DFT results

Experimentally, bulk GaS (P63/mmc) has a smallest direct gap of 2.92 eV (modulated reflectance at room temperature). With DFT-LDA, we obtain for a freestanding sheet of hexagonal GaS (2L) a theoretical smallest direct gap of 2.003 eV.
Calculations on the Br_S defect (site 1 of 4) in orthorhombic Mo3ReS8 (#25) (Br doping level: 3.12%) with r2SCAN+rVV10 yield a density of states within about 0.4 eV of the Fermi level of 0.287 states/eV per atom.
Calculations on the Cl_S defect in antifluorite Li2S (#225) (Cl doping level: 5%) with vdW-DF-cx (remark: doubtful) yield a net spin moment of the cell of 0.071 μB and a largest spin moment on one atom of 0.002 μB.
With DFT (PBEsol), we obtain for the (10-10) surface plane of hexagonal HfC (#186) (9.8-Å-thick slab) a mean distance to the nearest neighbour of 2.128 Å, a distance between the film's outermost nuclei of 8.911 Å and a shortest distance between two atoms of 1.992 Å.
In experiments on Co (Fm-3m), the saturation moment per atom is 1.7 μB (fcc, approximate value). Calculations on β-Co with DFT-LDA yield a net magnetic moment of 1.66 μB per atom.
With HSE06 hybrid DFT, we obtain for the (111) surface plane of vacancy-ordered double perovskite Rb2SnBr6 (#225) (19.1-Å-thick slab) an ionization potential of 7.25 eV.
With r2SCAN+rVV10, we obtain for the neutral V_Zr defect in a sheet of ZrPI (36-atom supercell) (remark: doubtful) an electron affinity of 5.07 eV.
With MACE-MPA-0 (machine-learned potential), we obtain for Se substituting for S in RbYOS (Pmm2) (1 in 8) a substitution energy of 0.30 eV.
With DFT (PBEsol), we obtain for the neutral V_O defect in alpha-Ga2O3 (#167) (in the oxygen-rich limit, using a cell of 40 atoms) a formation energy of 4.79 eV.
Calculations on the (111) surface plane of cubic LaB6 (#221) (7.2-Å-thick slab) with r2SCAN+rVV10 (remark: doubtful) yield a density of states within about 0.2 eV of the Fermi level of 0.087 states/eV per atom.
As measured, AlPO4 (α-quartz type, P3121) has a bulk modulus of 29.3 GPa (298 K, adiabatic, Hill average from single-crystal constants, ultrasonic pulse). With MACE-MPA-0 (machine-learned potential), we obtain for low-cristobalite AlPO4 (#20) a bulk modulus of 15 GPa.
With DFT-LDA, we obtain for the (111) surface plane of NaTl-type LiZn (#227) (7.1-Å-thick slab) (remark: doubtful) a density of states within about 0.2 eV of the Fermi level of 0.329 states/eV per atom.
Calculations on monoclinic RbK5F6 (#12) with r2SCAN meta-GGA yield a mean electron effective mass of 0.53 electron masses.
With DFT (PBEsol), we obtain for the (110) surface plane of cubic Cs2NaFeF6 (#225) (9.2-Å-thick slab) a largest spin moment on one atom of 4.125 μB.
With PBE+D3(BJ), we obtain for a freestanding sheet of Be3ZnSi4C4S4 (remark: doubtful) an ionization potential of 4.33 eV.
Calculations on a sheet of InGaS2 (R3m) (1 layer) with rev-vdW-DF2 yield a formation energy of -0.59 eV per atom.